Computed values

[LDA] perovskite magnesium metagermanate, -0.5% biaxial strain in the (001) plane: atomic volume = 9.0 Å3/atom [experimental value: unstrained MgGeO3 (C2/c): volume 10.88 Å³/atom (293 K, diffraction)]